First-principles data

Q: What does SevenNet-l3i5 (machine-learned potential) give for ordered Hf1.5Zr0.5N (Amm2, #38) (remark: without LO-TO splitting)?
A: The top optical phonon is 468 cm-1.

Q: What does DFT (r2SCAN) give for Ge5Si (Imm2) (+1.5% biaxial strain in the (001) plane) (remark: without LO-TO splitting)?
A: The top optical phonon is 385 cm-1.

Q: What does Stillinger-Weber (force field) give for ordered HgSe0.25Te0.75 (P-43m, #215) ([111] axis strained uniaxially by -2.4%) (remark: without LO-TO splitting)?
A: The top optical phonon is 200 cm-1.

Task: estimate the DFT-PBEsol result for ordered Cd0.25Zn0.75S0.75Se0.25 (P3m1, #156) ((0001) in-plane biaxial strain of +4.5%, no out-of-plane cell relaxation) (remark: without LO-TO splitting).
Answer: top optical phonon 308 cm-1

Task: estimate the DFT-PBEsol result for SiTe2 (I-42d) (remark: without LO-TO splitting).
Answer: top optical phonon 374 cm-1

Task: estimate the SevenNet-l3i5 (machine-learned potential) result for a sheet of FeSe (remark: without LO-TO splitting).
Answer: top optical phonon 313 cm-1

Q: What does DFT-PBEsol give for Rh2O3 (R-3c) (+2% biaxial strain in the (0001) plane) (remark: without LO-TO splitting)?
A: The top optical phonon is 609 cm-1.

Q: What does DFT-PBEsol give for TiWTe8 (P422, #89) (remark: without LO-TO splitting)?
A: The top optical phonon is 242 cm-1.

Task: estimate the MACE-MPA-0 (machine-learned potential) result for Mg2HfZrO6 (P4/mmm) (remark: without LO-TO splitting).
Answer: top optical phonon 864 cm-1

In the lab, CoSi (P213) shows a highest zone-centre phonon of 420 cm⁻¹ (single crystal, infrared reflectivity).
Task: estimate the PET-MAD-S 1.6 (machine-learned potential) result for B20 CoSi (P2_13, #198) (remark: without LO-TO splitting).
Answer: top optical phonon 440 cm-1

Task: estimate the MACE-MPA-0 (machine-learned potential) result for Fe4CoPtNi2 (P4/mmm) (remark: without LO-TO splitting).
Answer: top optical phonon 235 cm-1

Task: estimate the DFT-PBEsol result for MnFe (P4/mmm, #123) ([001] axis strained uniaxially by +2.4%) (remark: doubtful; without LO-TO splitting).
Answer: top optical phonon 171 cm-1